Computed values

HfSiO4 [#141], uniaxial strain ε = -0.75% along [110] / PET-OMAD-S (machine-learned potential) / atomic volume: 10.7 A^3/atom [measured: unstrained HfSiO4 (I41/amd): volume = 10.73 Å³/atom (diffraction)]
CdTlSbS [#160] / BEEF-vdW / atomic volume: 33.6 A^3/atom
MnNb2O6 [#136] / CHGNet 0.3.0 (machine-learned potential) / atomic volume: 12.3 A^3/atom [measured: MnNb2O6 (Pbcn): volume = 11.73 Å³/atom (diffraction)]
YCo2Si2 [#139], under 10 GPa pressure / PBEsol / atomic volume: 13.5 A^3/atom